Computed values

With r²SCAN, we obtain for monoclinic Dy2O3 (C2/m) (remark: 4f moments left out) a net spin moment of 0.00 μ_B/atom. Calculations on BiNbTa2 (P4/mmm) with r2SCAN+rVV10 yield a formation enthalpy of 0.01 eV atom⁻¹. Calculations on a 20-µm-thick 4H-BP layer with a doping concentration of 7 × 10¹⁵ cm⁻³ with VASP (PBE) yield a breakdown voltage VB of 488 V, a maximum electric field at breakdown of 1.13 MV/cm and a field at which the electron ionization coefficient α equals 10⁴ cm⁻¹ of 1.26 MV/cm. With r2SCAN+rVV10, we obtain for Rh3AcB (Pm-3m) (remark: the magnetic order is undecided) a net spin moment of 0.12 μ_B/atom. With r²SCAN, we obtain for bismuth octaborate (P-1) a depth of the hole polaron level of 2.14 eV and a stabilisation energy of the self-trapped hole relative to the delocalised hole of 0.65 eV. With r2SCAN+rVV10, we obtain for Pt3La (Pm-3m) a D_calc of 16.31 g cm⁻³, an E_hull (compound itself excluded from the hull) of 130 meV per atom, an energy of cohesion of 6.52 eV atom⁻¹ and a DOS(EF) of 0.58 per eV per atom. Calculations on BaPt (Pm-3m) with r2SCAN+rVV10 yield a net spin moment of 0.00 μ_B/atom. With r2SCAN+rVV10, we obtain for GaOCl (Pmmn) a formation enthalpy of -1.80 eV atom⁻¹. Calculations on MgO (P63/mmc) with r²SCAN yield a volume of 9.3 Å³ per atom. When MgO (Fm-3m) is measured, the volume is 9.28 Å³/atom (77 K, diffraction). With rev-vdW-DF2, we obtain for bismuth zinc titanate (I4mm) a volume of 13.5 Å³ per atom. Calculations on CdSrOS (P6_3mc) with r²SCAN yield a formation enthalpy of -1.91 eV atom⁻¹. With r²SCAN, we obtain for the (103) surface plane of Pd2SrAs2 (I4/mmm) a workfunction of 3.76 eV. Calculations on Pa3CsAs4 (R-3m) with GGA-PBE yield a net spin moment of 0.00 μ_B/atom. Calculations on interstitial He in Zr10Sn3Si3 (P-62m) with r²SCAN yield a binding energy of a single interstitial He atom of -1.85 eV, a relaxation volume Ω_rel of an interstitial helium atom of 4.7 Å³ and a ΔM_tot of the cell on adding one He atom of 0.00 μ_B. With an optimally tuned hybrid with spin-orbit coupling, we obtain for 1T-germanium diiodide a theoretical energy band gap of 2.59 eV. Experimentally, GeI2 (P-3m1) has a band gap of 2.59 eV (optical measurement). With r2SCAN+rVV10, averaged at 300 K, we obtain for AlVO4 (R32) a mean hole effective mass mh* of 5.83 mₑ.